(010)-oriented CdK2O2 surface (Pbcn, No. 60), thickness t = 9.2 Å / LDA / surface energy: 0.73 J/m²
AsCd2IMg2Se2 (P1, No. 1) / HSE / volume: 30.0 Å³ per atom
Ag2Al2STe3 (C2, No. 5), P_S, 1 out of 6 / HSE / substitution energy: 2.09 eV
alpha-cristobalite GeO2 (P41212), Fe substituting for Ge, 1 in 8 / TM / net spin moment of the cell: 4 μB / largest spin moment on one atom: 3.074 μB
BaMgF4 (barium magnesium fluoride) (Cmc2_1, No. 36), (010) face, thickness t = 7.3 Å / GGA-PBEsol / electron affinity: 1.54 eV
Sr2Au4AgGa3 (C222), neutral Ag-on-Ga antisite (4-fold site), 30-atom cell / r2SCAN+SOC / density of states within about 0.4 eV of the Fermi level: 0.382 states/eV per atom
Al6AsSb5 (Cm, No. 8), As_Sb (q = 0) (site 5 of 5), 48-atom host supercell / HSE / mean outward shift of the defect site's first shell of neighbours: -0.146 Å / largest shift of a host atom: 0.153 Å
BaIrO3 (barium iridate) (C2/c, No. 15), Sc_Ba (10-fold site), 1 out of 6 / r²SCAN / substitution energy: -0.21 eV
(0001)-oriented Fe6Ga surface (R-3m, No. 166), thickness t = 17.1 Å / HISS (remark: doubtful: the cells may be in different spin or electronic states, so their differences needn't come from the stated change) / magnetic moment: 2.43 μB per atom
CaGa3Pd2 (P6/mmm, No. 191), Y_Ca, 1 out of 6 / PET-MAD-S 1.6 (machine-learned potential) / substitution energy: -0.55 eV
BaMgS2 (Pmmn), (001) surface, 9.4 Å film / HISS / theoretical band gap: 3.63 eV
Mo3V4 (R-3m, No. 166), Mn_V (site 1 of 2), 1 out of 16 / GGA-PBEsol / density of states within about 0.4 eV of the Fermi level: 0.798 states/eV per atom
S8Sc6Zr (Fm-3m, No. 225), Se_S (6-fold site), 1 out of 32 / r²SCAN / density of states within about 0.4 eV of the Fermi level: 0.512 states/eV per atom
CuPd7 (Fm-3m, No. 225), Co_Cu, 1 out of 4 / optB86b-vdW (remark: doubtful) / density of states within about 0.4 eV of the Fermi level: 1.394 states/eV per atom / net spin moment of the cell: 6.287 μB
Au8InSn2 (C2/m, No. 12) / HSE / density of states within about 0.4 eV of the Fermi level: 0.272 states/eV per atom
Cd3S2Te3Zn2 (Imm2, No. 44) / Stillinger-Weber (force field) / lowest optical phonon at the zone centre (negative if imaginary): 36.43 cm⁻¹
C2N2Nb3Zr (P4/mmm, No. 123), Hf_Zr, 1 out of 4 / SevenNet-0 (machine-learned potential) / substitution energy: -0.36 eV
LaAg2Al3 (P6/mmm), neutral Al-on-Ag antisite, 36-atom cell, from the pure elements / r2SCAN+SOC (remark: doubtful: it includes the strain energy of another functional's geometry) / formation energy: 0.54 eV
Be2F5Rb (C2, No. 5), H_i (q = 0), 32-atom supercell, elemental reference states / GGA-PBEsol / formation energy: 2.47 eV
Fr2KYBr6 (Fm-3m), neutral Y-on-K antisite, 40-atom cell / r²SCAN / net spin moment of the cell: 2.003 μB / largest spin moment on one atom: 0.692 μB
LiCl, (110) film, about 12 Å thick / r²SCAN / electron affinity: 1.47 eV
Mn2Si2Y (I4/mmm, No. 139) / HSE / density of states within about 0.2 eV of the Fermi level: 0.300 states/eV per atom / spin polarisation near the Fermi level: 3.83 % / largest spin moment on one atom: 3.458 μB; vs experiment: ordered moment = 2.4 μB (for Mn, 80 K, neutron powder diffraction)
Zr5Pb3O (P63/mcm) / LAK / density of states within about 0.4 eV of the Fermi level: 0.501 states/eV per atom
As2SrTl2 (C2/m, No. 12) / r²SCAN / density of states within about 0.4 eV of the Fermi level: 0.097 states/eV per atom
Sr2ZrMnO6 (Fm-3m) / WC (remark: not the ground state) / largest spin moment on one atom: 2.509 μB
AlRuZr (P31m, No. 157) / HSE / density of states within about 0.4 eV of the Fermi level: 0.552 states/eV per atom
Al2As2KORb (P-1, No. 2) / mBEEF (remark: doubtful) / hole mass (harmonic mean over directions): 0.510 m_e
Cd3HgZn2S6 (P3m1), P substituting for S (site 5 of 6), 1 in 18 / r2SCAN+rVV10 / substitution energy: 2.26 eV
(001)-oriented Mo13V2 surface (P-1, No. 2), thickness t = 12.7 Å / PET-OMAD-S (machine-learned potential) / surface energy: 3.37 J/m²
C3Nb2Ta (C2/m, No. 12), V_Nb (q = 0) (site 1 of 3), 36-atom host supercell / r²SCAN / density of states within about 0.4 eV of the Fermi level: 0.294 states/eV per atom
(110)-oriented RuTaZr surface (I4mm, No. 107), thickness t = 11.3 Å / HSE / theoretical band gap: 0.00 eV
AgPd4Sn (R3, No. 146) / r²SCAN / volume: 16.0 Å³ per atom